Calculated properties

[PBEsol] fluorite-type titanium hydride: volume = 7.0 Å^3/atom; vs experiment: volume = 7.42 Å³/atom (diffraction)
[HISS] intermetallic Zr2Ir2Cu (No. 15) (remark: doubtful: it relaxed to a cell whose proportions differ from the given one's by over 8%): calculated E_gap = 0.00 eV
[HSE06] HfFeSb (P63mc) (remark: doubtful: it includes the strain energy of another functional's geometry): formation energy per atom = -0.25 eV atom⁻¹
[PBEsol] SrAg2Sn3 (P6/mmm), on the lattice of SrAg2Al3: bulk modulus B = 167 GPa
[LDA] carbon dioxide (No. 136), P = 1 GPa: volume = 11.7 Å^3/atom; vs experiment: CO2 (Pa-3) at ambient pressure: volume = 14.82 Å³/atom (150 K, diffraction)
[HSE06] In4GeBi2Te (No. 121): volume = 35.7 Å^3/atom
[PET-OMat-S (machine-learned potential)] intermetallic FeMnNi3 (No. 63): modulus of rigidity (Hill average) = 68.97 GPa, Young's modulus (Voigt–Reuss–Hill average) = 179.7 GPa, Hill-averaged Poisson ratio = 0.303, longitudinal sound speed in the polycrystalline material = 5.436 km s⁻¹, aggregate shear-wave velocity VS = 2.892 km s⁻¹, Debye temperature from elastic wave velocities = 425.6 K
[r2SCAN] BaSbAs (No. 11): shortest Sb–neighbor distance in the first coordination shell = 2.902 Å, longest Sb bond length in the first coordination shell = 2.902 Å
[PET-MAD-S 1.6 (machine-learned potential)] CdAl2O4 (P21/m), +1% biaxial strain in the (001) plane: volume = 10.4 Å^3/atom
[OFR2] MoRuGe (molybdenum ruthenium germanide) (No. 187): volume = 14.4 Å^3/atom
[r2SCAN] intermetallic TaCu8 (No. 139) (remark: doubtful: it includes the strain energy of another functional's geometry): formation energy per atom = 0.14 eV atom⁻¹
[HSE06] Ca3SiO (No. 62), ε_biax = -0.5% in the (010) plane: volume = 20.8 Å^3/atom; vs experiment: unstrained Ca3SiO (Pnma): volume = 20.98 Å³/atom (diffraction)
[r2SCAN] NbCo2B4 (niobium cobalt boride) (No. 71), fixed CrCo2B4 cell: ⟨dNN⟩ = 1.883 Å, mean bond length between the Nb site and its 12 nearest neighbours = 2.306 Å
[r2SCAN] Mo3Ru3Ga2 (R3m), +3% biaxial strain in the (0001) plane: strain perpendicular to the (0001) plane = -2.420 %
[LDA] BaPt2P (I41/amd) (remark: doubtful: it includes the strain energy of another functional's geometry): formation energy per atom = -0.84 eV atom⁻¹
[MACE-MPA-0 (machine-learned potential)] CoPt3 (Pm-3m), +0.75% uniaxial strain along [110]: volume = 14.7 Å^3/atom; vs experiment: unstrained CoPt3 (Pm-3m): volume = 14.06 Å³/atom (diffraction)
[HSE06] niobium dioxide (No. 61): calculated E_gap = 0.00 eV; vs experiment: NbO2 (I41/a): band gap = 0.88 eV
[SOGGA] Ge2SiC2 (No. 12) (remark: doubtful: it includes the strain energy of another functional's geometry): formation energy per atom = 0.59 eV atom⁻¹
[LDA] PbSnCdMgS4 (No. 82) (remark: doubtful: it includes the strain energy of another functional's geometry): formation energy per atom = -0.65 eV atom⁻¹
[vdW-DF] L12 Ru3Nb (No. 221), [110] axis strained uniaxially by -1.2%: density of states N(E) averaged over approximately EF ± 0.2 eV = 1.133 states/eV per atom, average Fermi velocity = 4.771 10⁵ m/s
[r2SCAN] intermetallic Mn5Ga6 (No. 71) (remark: doubtful): volume = 14.6 Å^3/atom
[r2SCAN] VWZr2C4 (vanadium tungsten zirconium carbide) (No. 166): density ρ = 8.603 g/cm^3, ⟨dNN⟩ = 2.204 Å, cell length a = 3.163 Å, unit-cell parameter c = 31.09 Å, mean bond length between the Zr site and its 6 nearest neighbours = 2.306 Å
[PET-OMAD-S (machine-learned potential)] Cu3NbS4 (I-42m), on the lattice of Cu3NbSe4: modulus of rigidity (Hill average) = 23.88 GPa, Young's modulus (Voigt–Reuss–Hill average) = 58.95 GPa, elastic tensor component C11 = 61.60 GPa, elastic tensor component C12 = 24.68 GPa, elastic tensor component C13 = 24.72 GPa, elastic tensor component C33 = 61.40 GPa
[PET-OMat-S (machine-learned potential)] intermetallic Pd4Ni3Sn2 (No. 12): bulk modulus B = 156 GPa
[SevenNet-0 (machine-learned potential)] cubic cesium lead bromide (No. 221): volume = 43.4 Å^3/atom; vs experiment: volume = 40.45 Å³/atom (diffraction)
[vdW-DF-C09] C2H8N4O3 (No. 14): electron effective mass m* = 3.28 m0
[PBEsol+SOC] intermetallic Ta5Mn4Fe (No. 123): total magnetic moment per atom = 0.06 Bohr magnetons per atom
[r2SCAN] WMo3TiC5 (tungsten molybdenum titanium carbide) (No. 38): density ρ = 9.182 g/cm^3, ⟨dNN⟩ = 2.186 Å, cell length a = 2.810 Å, b = 2.933 Å, unit-cell parameter c = 25.43 Å, mean bond length between the Ti site and its 6 nearest neighbours = 2.235 Å
[LDA] intermetallic Fe3CuPtNi7 (No. 47): total magnetic moment per atom = 1.09 Bohr magnetons per atom
[HISS] C10H24N2NiO6 (No. 5), P = 3 GPa: total magnetic moment per atom = 0.05 Bohr magnetons per atom
[HSE06] intermetallic AuAg2Sn4 (No. 12), +3% (001) biaxial strain, out-of-plane dimension fixed: density of states N(E) averaged over approximately EF ± 0.2 eV = 0.349 states/eV per atom
[PBEsol] intermetallic MnAg3 (No. 221), fixed MnPt3 cell: density of states N(E) averaged over approximately EF ± 0.2 eV = 0.751 states/eV per atom, average Fermi velocity = 3.686 10⁵ m/s, spin polarisation near the Fermi level = -61.02 %, modulus of rigidity (Hill average) = 53.52 GPa, Young's modulus (Voigt–Reuss–Hill average) = 147.5 GPa, elastic tensor component C11 = 232.9 GPa